Compound	Space group	System	Functional	Remark	Resistivity at 300 K [μΩ cm]	observed
Zr4CO3	P2/m	at the lattice parameters of Zr4CN3	r2SCAN meta-GGA	-	39.2	-
ZrRu3B	Pm-3m	-	r2SCAN meta-GGA	-	10.3	-
TiCoSi	P63mc	-	GGA-PBEsol	-	83.9	-
Pt3Pd2Cu	P-3m1	-	r2SCAN meta-GGA	-	11.1	-
InTiZnGa	Pmmm	-	r2SCAN meta-GGA	-	9.6	-
Cu6GaGe	P-6m2	-	GGA-PBEsol	-	6.7	-
orthorhombic OsB2	Pmmn	+2% biaxial strain in the (001) plane	r2SCAN meta-GGA	-	34.7	unstrained OsB2 (orthorhombic, Pmmn): resistivity 36 μΩ cm (ceramic, 300 K, four-probe ac resistivity)
Ta3Mo	Fm-3m	-	GGA-PBEsol	-	9.6	-
Au	Fm-3m	+0.75% uniaxial strain along [111]	r2SCAN meta-GGA	doubtful: the cell may not be fully relaxed	2.9	unstrained Au (Fm-3m): resistivity 2.3 μΩ cm (bonding wire)
HfVC	Fmmm	-	r2SCAN meta-GGA	-	45.8	-
RhCo2Al4	R-3m	-	r2SCAN meta-GGA	-	16.5	-
Sr4Cd	Pm-3m	-	r2SCAN meta-GGA	-	54.4	-
MoP	P-6m2	+0.5% (0001) biaxial strain	r2SCAN meta-GGA	-	11.4	-
ZrTaV2Ge2	P4mm	-	GGA-PBEsol	-	25.8	-
LiCo6P4	P-6m2	-	GGA-PBEsol	-	49.7	-
LaCuGe2	R-3m	-	r2SCAN meta-GGA	-	49.5	-